| Formula | Symmetry | System | Functional | Remark | Result | measured |
|---|---|---|---|---|---|---|
| kappa-Al2O3 | - | (010)-plane biaxial strain: -1.2% | PET-OMat-S (machine-learned potential) | - | ΔE vs. the undeformed cell 3.132 meV atom⁻¹; average in-plane normal stress (+ tensile, − compressive) -4.614 GPa | - |
| diamond-cubic Ge | - | - | DFT (PBEsol) | - | density 5.247 g/cm3; mean distance to the closest neighbouring atom 2.462 angstrom; lattice parameter a 5.687 angstrom; average distance from the Ge site to its 4 nearest neighbors 2.462 angstrom | density = 5.32 g/cm³ (α), a = 5.658 Å (diamond, single crystal, 298 K, undoped) |
| cubic CsKMnF6 | F-43m, cubic | - | r2SCAN meta-GGA | - | calculated band gap 3.7 eV | - |
| TiO2 | P3121 | -1% uniaxial strain along [0001] | DFT (PBE) | - | lattice parameter a 5.776 angstrom; c-axis lattice parameter 6.256 angstrom; density 2.201 g/cm3; mean distance to the closest neighbouring atom 1.820 angstrom; minimum first-shell coordination distance d_min of O 1.820 angstrom; longest O–neighbour distance in the first coordination sphere 1.820 angstrom | unstrained TiO2 (phase not stated): density = 4.2 g/cm³ (300 K) |
| cubic Cu6FeGeS8 | F-43m, cubic | - | r2SCAN meta-GGA | - | net magnetization 0.2 μB per atom | - |
| orthorhombic In4TeSeS2 | Fmm2, orthorhombic | - | r2SCAN meta-GGA | - | atomic volume 29 Å³ per atom | - |
| Mo3SSe3Te2 | - | sheet, +0.5% biaxial strain in its plane | DFT (PBEsol) | - | calculated band gap 1.4 eV | - |
| hexagonal Sn | P63/mmc, hexagonal | - | SevenNet-0 (machine-learned potential) | - | minimum optical phonon frequency ω_min at the Γ point (imaginary modes negative) 26.75 cm^-1 | - |
| hexagonal ordered W0.5Mo0.5Te2 | P-6m2, hexagonal | (0001)-plane biaxial strain: +0.5% | rev-vdW-DF2 | without LO-TO splitting | highest-frequency Γ mode without LO–TO splitting 282 cm^-1 | - |
| wurtzite LiCl | - | - | GW (G₀W₀@PBEsol) | - | calculated band gap 8.6 eV | LiCl (NaCl structure, Fm-3m): band gap = 9.4 eV |
| In2GeHfO7 | Cm | - | DFT (PBE) | - | enthalpy of formation -2.1 eV atom⁻¹ | - |
| YTaO4 | Cmmm | - | HSE06 hybrid DFT | - | calculated direct gap Eg,dir 4.193 eV | YTaO4 (C2/c): band gap = 5.0 eV (transmittance) |
| monoclinic NiAuSn6Bi2 | C2, monoclinic | (010) biaxial strain, ε∥ = -2.25%, ε⊥ = 0 | PET-OMat-S (machine-learned potential) | - | ΔE vs. the undeformed cell 11.34 meV atom⁻¹; average in-plane normal stress (+ tensile, − compressive) -3.324 GPa | - |
| monoclinic TiTaC2 | P2/m, monoclinic | - | DFT (PBE) | - | density of electronic states g(E) within roughly 0.4 eV on either side of the Fermi level 0.292 states/eV per atom | - |
| cubic Gd3InN | Pm-3m, cubic | - | DFT (PBE) | - | enthalpy of formation -1.0 eV atom⁻¹ | - |
| monoclinic HfTaPd2Si4 | Pm, monoclinic | (100)-plane biaxial strain: -1% | PET-OMat-S (machine-learned potential) | - | atomic volume 16 Å³ per atom | - |
| 4H-SiC | - | (0001)-plane biaxial strain: -1.6% | GFN1-xTB (tight binding) | - | atomic volume 11 Å³ per atom | unstrained SiC (24-layer polytype, R3m): volume = 10.37 Å³/atom (diffraction) |
| orthorhombic MnOsCoNi5 | Pmm2, orthorhombic | - | DFT (PBEsol) | - | density of electronic states g(E) within roughly 0.2 eV on either side of the Fermi level 1.181 states/eV per atom; spin polarization around the Fermi energy -0.74 %; largest single-site spin moment (m_max) 3.313 Bohr magnetons | - |
| orthorhombic TiMo2WTe8 | Pmm2, orthorhombic | - | rev-vdW-DF2 | - | lattice parameter a 3.567 angstrom; b-axis length 13.83 angstrom; c-axis lattice parameter 6.221 angstrom; density 7.813 g/cm3; mean distance to the closest neighbouring atom 2.739 angstrom; minimum first-shell coordination distance d_min of W 2.737 angstrom | - |
| MgSiAs2 | R-3m | - | DFT (PBEsol) | without LO-TO splitting | highest-frequency Γ mode without LO–TO splitting 263 cm^-1 | - |
| rhombohedral SnGe4SeTe4 | R3m, rhombohedral | +1.5% axial strain in the [0001] direction | DFT (PBE) | - | calculated direct gap Eg,dir 0.537 eV | - |
| hexagonal In2GaAlS6 | P-6m2, hexagonal | pressurized to 0.5 GPa | DFT (PBEsol) | - | calculated band gap 0.4 eV | - |
| rhombohedral ordered Ga0.5Al0.5N | R3m, rhombohedral | R3m configuration, 25% heteroatomic pairs | SevenNet-0+D3(BJ) (machine-learned potential) | - | configurational energy (Pm ordering taken as zero) 0.413 meV atom⁻¹ | - |
| rhombohedral Sn3ZnO4 | R3m, rhombohedral | pressurized to 1 GPa | r2SCAN+rVV10 | - | calculated band gap 1.3 eV | - |
| zinc-blende SiGe | F-43m | - | DFT (PBE) | - | atomic volume 22 Å³ per atom | - |
| Mg2CdHg2Se5 | I-4m2 | on the lattice of Mg2CdHg2S5 | DFT-LDA | - | hole eff. mass (directional harmonic avg.) 0.195 m₀ | - |
| Ca3Ga8 | Immm | +1% biaxial strain in the (001) plane | DFT (PBEsol) | - | density of electronic states g(E) within roughly 0.4 eV on either side of the Fermi level 0.356 states/eV per atom; ΔE vs. the undeformed cell 1.614 meV atom⁻¹; average in-plane normal stress (+ tensile, − compressive) 1.077 GPa | - |
| Ti6CoCu | P-6m2 | - | MACE-MPA-0 (machine-learned potential) | without LO-TO splitting | highest-frequency Γ mode without LO–TO splitting 245 cm^-1 | - |
| rhombohedral ZnTiCS | R3m, rhombohedral | - | r2SCAN meta-GGA | - | calculated direct gap Eg,dir 1.347 eV | - |
| tetragonal FeMn2CGe | P4/mmm, tetragonal | fixed FeMn2CSn cell | DFT (PBEsol) | - | density of electronic states g(E) within roughly 0.2 eV on either side of the Fermi level 0.913 states/eV per atom; spin polarization around the Fermi energy -5.11 %; largest single-site spin moment (m_max) 1.421 Bohr magnetons | - |
| orthorhombic BaTiSe2H2 | Pmm2, orthorhombic | - | DFT (PBEsol) | doubtful: it includes the strain energy of another functional's geometry | enthalpy of formation -0.9 eV atom⁻¹ | - |
| tetragonal ordered Hf0.25Zr0.75O2 | P-4m2, tetragonal | (001)-plane biaxial strain: -0.8% | PET-OMAD-S (machine-learned potential) | - | ΔE vs. the undeformed cell 2.440 meV atom⁻¹; average in-plane normal stress (+ tensile, − compressive) -4.484 GPa | - |